First-principles data

Ba4Be3SiO6N2 in C2 was studied in r2SCAN+rVV10, where its ΔHf equals -2.57 eV atom⁻¹.
cubic Hf7Pt8AlGe8 in F-43m was studied in DFT (r2SCAN), where its ΔHf equals -0.99 eV atom⁻¹.
Within DFT (r2SCAN), the (0001) surface of Hf3Zr2Hg2C2N2 in R-3m is found to have a γ_surf of 0.97 J m-2.
rhombohedral SrBiO3 in R-3 was studied in DFT (r2SCAN), where its cell volume per atom equals 15.7 Å3/atom. In the lab, SrBiO3 (P21/c) shows a volume of 15.38 Å³/atom (diffraction).
Within DFT (r2SCAN), triclinic Mg11Ga18S36 in P1 is found to have a ΔHf of -1.07 eV atom⁻¹.
Within DFT (r2SCAN), InGaP2 in P-42c is found to have a net magnetic moment μ of 0.00 μ_B/atom.
Within hybrid DFT (HSE06), tetragonal SrBeF4 in I4_1/amd is found to have a theoretical band-gap energy of 9.86 eV.
tetragonal TiGe2O6 in P4_2/mnm was studied in hybrid DFT (HSE06), where its theoretical lowest direct bandgap equals 3.27 eV and its theoretical Eg (with SOC) equals 3.27 eV.
Within DFT (r2SCAN), the orthorhombic VNiSi(112) surface in Pnma is found to have a WF of 4.72 eV.
orthorhombic HgMnTeO6 in Pna2_1 was studied in DFT (r2SCAN), where its cell volume per atom equals 11.5 Å3/atom.
A H interstitial defect in tetragonal B4As3P in I-42m was studied in the study of a defect (r2SCAN, against HSE06's band edges), where its energy of formation of the defect with the Fermi energy at the gap centre, in the growth limit that favours it equals 3.16 eV.
Within DFT (r2SCAN), tetragonal CsScTe2 in I-42d is found to have a volumetric mass density of 3.91 g/cc and an E_coh of 3.66 eV atom⁻¹.
Within DFT (r2SCAN), monoclinic Y4HfNb2O12 in C2/m is found to have a ΔHf of -3.57 eV atom⁻¹.
monoclinic CaRe9Ru50 in Pm was studied in DFT (r2SCAN), where its specific surface energy of the easiest face in its most favourable termination equals 1.42 J m-2.
Within DFT (r2SCAN), monoclinic RbKNaTlF6 in P2_1 is found to have a ΔHf of -2.62 eV atom⁻¹.
tetragonal HfCu2Si2 in I4/mmm was studied in MS2, where its net magnetic moment μ equals 0.00 μ_B/atom.